Computed values

* Ba3HfTi2O9 (space group Cmm2): PBEsol cell parameter a 5.687 Å, b lattice parameter 17.06 Å, cell length c 4.131 Å, density ρ 6.877 g/cm3, mean nearest-neighbour distance 2.112 Å
* W2MoO9 (space group P-3m1): SevenNet-l3i5 (machine-learned potential) isotropic shear modulus μ (Hill approximation) 111.4 GPa, polycrystalline Young's modulus (Hill) 284.4 GPa, elastic stiffness c11 357.7 GPa, elastic stiffness c12 107.1 GPa, elastic stiffness c13 173.7 GPa, elastic stiffness c33 289.9 GPa
* GeBiInS4, two-dimensional (2D) nanosheet: PBE electron effective mass 0.19 mₑ
* SrFe2HfO6 (space group P4/mmm): MACE-MPA-0 (machine-learned potential) lowest ω_opt(Γ) (< 0 if imaginary) -210.2 1/cm
* Cd2HgBr3I3 (space group I-4m2): PBE+D3(BJ) volume per atom 33.4 Å³ per atom
* Li2CuAlAs2 (space group R3m), external pressure of 10 GPa: PBE DOS near EF (about ±0.2 eV) 0.079 states/eV per atom
* NbW2CN2 (space group P-6m2), -2.4% uniaxial strain along [0001]: LDA DOS near EF (about ±0.2 eV) 0.258 states/eV per atom, strain energy per atom 15.04 meV per atom, uniaxial tensile stress (negative in compression) -19.88 GPa
* Lu2NAs (space group P3m1): r2SCAN (remark: doubtful) directionally averaged hole effective mass (harmonic mean) 1.141 mₑ
* AlBNAs (space group P-6m2), on the lattice of AlBNP: PBE0 calculated minimum direct band gap 1.512 eV
* AlBN2 (space group P-4m2), -1% biaxial strain in the (100) plane: PBEsol+D3 volume per atom 7.9 Å³ per atom
* KSrCO3F (space group P-6m2), uniaxial strain ε = +0.75% along [0001]: PBE strain energy per atom 0.249 meV per atom, uniaxial tensile stress (negative in compression) 0.621 GPa
* 4H-SiC, ε_biax = -1.6% in the (0001) plane: revPBE volume per atom 10.4 Å³ per atom [experiment: unstrained SiC (R3m): volume 10.33 Å³/atom (diffraction)]